Computed values

Formula, Symmetry, Case, observed, Functional, Remark, Ionization potential [eV]
3C-SiC, F-43m, "(110) surface, 4.7 Å film, hydrogen-capped", -, PBE, -, 5.2
ordered ZnS0.25Se0.5Te0.25(11-20) slab, P3m1, film 8.0 angstroms in thickness, -, HSE06@PBE, -, 6.1
gallium phosphide GaP, -, "(110)-oriented surface, film 9.6 angstroms in thickness", ionisation energy = 6.01 eV ((110) face), PBEsol+D3(BJ), -, 5.3
silver gallium sulfide AgGaS2, -, "(110) surface slab, ca. 8 Å thick, in the ordered crystal's own setting, outermost S sites occupied by Se", -, PBE, -, 5.8
ordered Sn0.5Si0.5O2(010) slab, Cmmm, film 12.9 angstroms in thickness, -, PBE+D3(BJ), -, 7.2
rutile HfO2(100) slab, -, film 4.8 angstroms in thickness, -, PBEsol, -, 7.7
Ge2 N4 Si1(010) slab, P2_1/m, film 4.6 angstroms in thickness, -, PBE, -, 6.0
SnSi2Ge3, Imm2, "(010) surface, 6.1 Å film, hydrogen-capped", -, PBE0@PBE, -, 4.9
Sc3Sb3SeS2Te6, -, sheet, -, RPBE, doubtful, 4.0
lead cadmium telluride PbCdTe2, R-3m, "(10-10)-oriented surface, film 6.5 angstroms in thickness", -, PBEsol, -, 4.7
ordered GaTe0.5Se0.5, R3m, "two-dimensional (2D) nanosheet, layer count 1", -, LDA, doubtful, 5.3
S1 Te1 W1, -, "neutral S-on-Te antisite defect in a sheet, cell size N_atoms = 36", -, r2SCAN, doubtful, 4.5
α-quartz SiO2(0001) slab, -, film 9.1 angstroms in thickness, SiO2 (amorphous): ionisation energy = 9.4 eV, HSE06, -, 9.6
scandium indium nitride Sc2InN3, I4/mmm, "(110)-oriented surface, film 6.9 angstroms in thickness", -, PBE, -, 4.1
layered hexagonal AlN, P63/mmc, "(10-10) surface, 17.2 Å film", "AlN (P63mc): ionisation energy = 9.5 eV (air-exposed epitaxial film, unchanged after sputter and anneal, synchrotron ARUPS)", PBEsol+D3(BJ), -, 4.6
WMoTe4, Pmmn, "sheet, 4 layers", -, optB88-vdW, -, 5.0